First-principles data

Ba4InNbO8 (C2/m), +2% biaxial strain in the (100) plane by r2SCAN meta-GGA => theoretical smallest direct gap 3.277 eV
Zn₂MgWO₆ (#87) by LDA+U (remark: doubtful) => hole mass (harmonic mean over directions) 6.664 m_e
PbSnS₂, isolated sheet by HSE06@PBE => theoretical smallest direct gap 1.981 eV
CdZn₂O₃ (#44), +1.5% biaxial strain in the (001) plane by GGA-PBEsol => volume 13.1 Å³/atom
PbSi₄C₅ (#82) by GGA-PBE (remark: doubtful) => mean electron effective mass 0.33 m_e
KCuVN₂ (#115), -1% uniaxial strain along [110] by GGA-PBE => density of states within about 0.2 eV of the Fermi level 0.344 states/eV per atom, spin polarisation near the Fermi level 54.02 %, largest spin moment on one atom 0.885 μB
In₂GaAlO₆ (#187), -4.5% biaxial strain in the (0001) plane by GGA-PBE => static dielectric constant 12.4
HgBa₂CuO₄ (#123), +1% uniaxial strain along [100] by GGA-PBEsol => density of states within about 0.2 eV of the Fermi level 0.089 states/eV per atom, energy relative to the unstrained cell 0.563 meV/atom
SnSiSSe3, sheet by r2SCAN meta-GGA => lattice constant a 3.607 Å, lattice constant b 6.318 Å, mean distance to the nearest neighbour 2.481 Å, height between the outermost atoms 3.079 Å, shortest distance from Sn to its first shell of neighbours 2.581 Å, longest distance from Sn to its first shell of neighbours 2.677 Å
Nb₂WMoS₈ (#8) by PBE+D3(BJ) => volume 17.7 Å³/atom
MgGeN₂ (magnesium germanium nitride) (#166) by GGA-PBEsol => lattice constant a 2.964 Å, lattice constant c 14.92 Å, density 5.482 g/cm³, mean distance to the nearest neighbour 2.079 Å, shortest distance from N to its first shell of neighbours 2.040 Å, longest distance from N to its first shell of neighbours 2.197 Å; vs measured: MgGeN2 (Pna21): density = 4.41 g/cm³ (X-ray density, X-ray powder diffraction)
CoNi (#74) by BLYP => net magnetic moment 1.13 μB/atom; vs measured: CoNi (Fm-3m): saturation moment per atom = 1.2 μB (extrapolated to 0 K and infinite field, magnetic induction)
orthorhombic tridymite (SiO2) (C2221), +3% uniaxial strain along [010] by non-SCC DFTB (tight binding) => volume 14.0 Å³/atom; vs measured: unstrained SiO2 (C2221): volume = 15.08 Å³/atom (diffraction)
Al₂NP (#160), +1.6% uniaxial strain along [1-100] by PET-OMat-S (machine-learned potential) => energy relative to the unstrained cell 1.812 meV/atom, uniaxial stress, positive in tension 2.316 GPa
AlB2N3 (Imm2), +0.75% shear strain between [010] and [001] by GGA-PBE (remark: without LO-TO splitting) => highest zone-center phonon frequency 931 cm-1
Hf₂N₂O (#13) by GGA-PBEsol => formation energy -2.30 eV/atom
AsI₃ (arsenic triiodide) (#148), at 2 GPa by rev-vdW-DF2 (remark: without LO-TO splitting) => highest zone-center phonon frequency 201 cm-1; vs measured: AsI3 (R-3) at ambient pressure: highest zone-centre phonon = 216 cm⁻¹ (solid-state vibrational spectra)
Ba3V2O7 (I4/mmm) by SevenNet-0 (machine-learned potential) => bulk modulus 90 GPa
Sn₃SiC₂ (#156), -2.4% biaxial strain in the (0001) plane by r2SCAN+rVV10 => density of states within about 0.2 eV of the Fermi level 0.240 states/eV per atom, energy relative to the unstrained cell 18.07 meV/atom, mean in-plane stress, positive in tension -6.789 GPa
GeSi₄ (#160) by GGA-PBEsol => density 2.993 g/cm³, mean distance to the nearest neighbour 2.360 Å, lattice constant a 3.873 Å, lattice constant c 47.41 Å, mean distance from the Ge site to its 4 nearest neighbours 2.386 Å
Ge₅Si₇ (#156), -1.5% biaxial strain in the (10-10) plane, other dimensions held by GFN1-xTB (tight binding) (remark: doubtful: the gap is so narrow that the bands may be crossed or inverted) => theoretical smallest direct gap 0.683 eV
Mn₃Co₃In₂ (#115) by PET-OMat-S (machine-learned potential) => elastic constant C44 74.67 GPa
Hf₃ZrN₄ (#44) by LDA (VWN) => theoretical band gap 0.00 eV
2H-silicon carbide by GGA-PBE => lattice constant a 3.091 Å, lattice constant c 5.072 Å, density 3.174 g/cm³, mean distance to the nearest neighbour 1.892 Å, shortest distance from Si to another atom 1.892 Å; vs measured: a = 3.079, c = 5.053 Å (2H wurtzite, single crystal, X-ray diffraction), density = 3.18 g/cm³ (α (2H), single crystal, whiskers)